First-principles data

1. SnTaO3 (C2): mBEEF volume per atom 17 Å³ per atom; vs lab value: SnTaO3 (Pm-3m): volume 11.68 Å³/atom (diffraction)